* Ba2Y2Ge2O (space group I4/mmm), (100) surface, 4.6 Å film: DFT-HSE06 theoretical lowest direct bandgap 0.160 eV
* AgAlS₂ (silver aluminium sulfide) (space group R3̄m), (101̄0)-oriented surface, 10.1 Å slab: r2SCAN+D3(BJ) (remark: doubtful: the gap is so narrow that the bands may be crossed or inverted) theoretical lowest direct bandgap 0.056 eV [expt.: bulk AgAlS2 (I-42d): band gap = 3.19 eV (single crystal, 300 K, thermoreflectance)]